Simulation summary

Within PET-OMAD-S (machine-learned potential), WMo (space group Fd-3m) is found to have a formation energy of 0.00 eV/atom.
Within OFR2, PdMn2Cr (space group Fm-3m, No. 225) (remark: doubtful) is found to have a formation energy of -0.02 eV/atom.
Within DFT-PBEsol, TiZrSi2 (space group P2_1/m, No. 11) is found to have a volume of 16.0 Å³/atom.
HfAsP (space group P4/nmm, No. 129) was studied in DFT (LDA), where its volume equals 16.6 Å³/atom.
AlLi2 (space group Cmmm, No. 65) was studied in DFT-HSE06, where its lowest optical phonon at the zone centre (negative if imaginary) equals 104.8 cm⁻¹.
CoCeGe3 (space group I4mm, No. 107) was studied in DFT (LDA), where its computed band gap equals 0.00 eV. In the lab, it shows a band gap of 0 eV (a metal, no gap).
Within AM05, Zn2LiNaCs2O4 (space group Cm, No. 8) (remark: doubtful) is found to have a hole mass (harmonic mean over directions) of 1.557 m_e.
Ga3Ru2 (space group I4/mmm, No. 139) (uniaxially strained by +1.5% along [100]) was studied in optB88-vdW, where its computed band gap equals 0.00 eV.
B3 BeTe was studied in SCAN, where its computed band gap equals 2.26 eV. As measured, it has a band gap of 2.8 eV (zinc blende, 300 K, indirect, optical reflection).
Within r²SCAN+rVV10, Ni2As (space group P4/nmm, No. 129) is found to have a formation energy of -0.22 eV/atom.
Within PET-OMat-S (machine-learned potential), GaMg3 (space group Pm-3m, No. 221) (remark: without LO-TO splitting) is found to have a highest zone-center phonon of 259 cm-1.
Within DFT-PBEsol, InTlNa2F6 (space group R3, No. 146) (+3% [0001]/[11-20] shear strain) is found to have a static dielectric constant of 8.2.
SnZrTiS6 (space group Cm, No. 8) ((001)-plane biaxial strain: +0.8%) was studied in rVV10, where its energy relative to the unstrained cell equals 0.758 meV/atom and its mean in-plane stress, positive in tension equals 0.665 GPa.
Ba2N2Br (space group C2/c) (-2.4% uniaxial strain along [100], other dimensions held) was studied in N12, where its density of states within about 0.2 eV of the Fermi level equals 0.473 states/eV per atom.
PtK2S2 (space group Cmc2_1, No. 36) was studied in DFT-HSE06, where its computed band gap equals 2.43 eV.
V2Ni (space group Fmmm) was studied in HISS, where its computed band gap equals 0.00 eV.
Within DFT-HSE06, NiAs-type SnPt (space group P6_3/mmc, No. 194) ((0001)-plane biaxial strain: -0.75%) is found to have a volume of 20.0 Å³/atom. In the lab, unstrained SnPt (P63/mmc) shows a volume of 19.91 Å³/atom (diffraction).
gamma''-NbNi3 (space group I4/mmm) (+2% uniaxial strain along [001]) was studied in DFT-r2SCAN, where its lattice constant a equals 3.583 Å, its lattice constant c equals 7.563 Å, its density equals 9.200 g/cm³, its mean distance to the nearest neighbour equals 2.534 Å, its shortest distance from Ni to its first shell of neighbours equals 2.534 Å and its longest distance from Ni to its first shell of neighbours equals 2.605 Å. When unstrained NbNi3 (γ'' (body-centred tetragonal), I4/mmm) is measured, a = 3.624, c = 7.406 Å.
Zn2HgMg2Te5 (space group R3m, No. 160) was studied in DFT-r2SCAN, where its lowest optical phonon at the zone centre (negative if imaginary) equals 17.87 cm⁻¹, its mean lattice thermal conductivity at 300 K equals 2.416 W/(m K), its lattice thermal conductivity across the c axis at 300 K equals 3.177 W/(m K) and its mean lattice thermal conductivity at 300 K with a single isotope of each element equals 2.479 W/(m K).
Li5NaCl3Br3 (space group P1, No. 1) was studied in r²SCAN+rVV10, where its volume equals 23.5 Å³/atom.
CuSr2 (space group Pnnm, No. 58) was studied in MACE-MPA-0 (machine-learned potential) (remark: without LO-TO splitting), where its highest zone-center phonon equals 132 cm-1.
Within HISS+SOC, hexagonal CdS (uniaxially strained by -1.5% along [1-100]) (remark: without LO-TO splitting) is found to have a highest zone-center phonon of 309 cm-1. When CdS (F-43m) is measured, the highest zone-centre phonon is 246 cm⁻¹ (film, 4.1 nm, 100 K, in situ resonant Raman).
Within DFT-PBEsol, FeK2GeTe4 (space group I-42m, No. 121) (uniaxially strained by +0.5% along [001]) is found to have a volume of 31.1 Å³/atom.
Within optB88-vdW, Al3GaAsP3 (space group P3m1, No. 156) is found to have a volume of 21.4 Å³/atom.